Formula & Symmetry & Functional & Cell volume per atom [A^3/atom] & experiment \\
\hline
β-Li3PO4 & - & r²SCAN & 9.6 & volume 9.72 Å³/atom (diffraction) \\
Sc3Ti3BTe2 & P-62m & r²SCAN & 18.8 & - \\
CuMg24Zn4V3O32 & Immm & r²SCAN+U & 9.5 & - \\
CoRuAu4Al3 & Cmcm & r²SCAN & 14.8 & - \\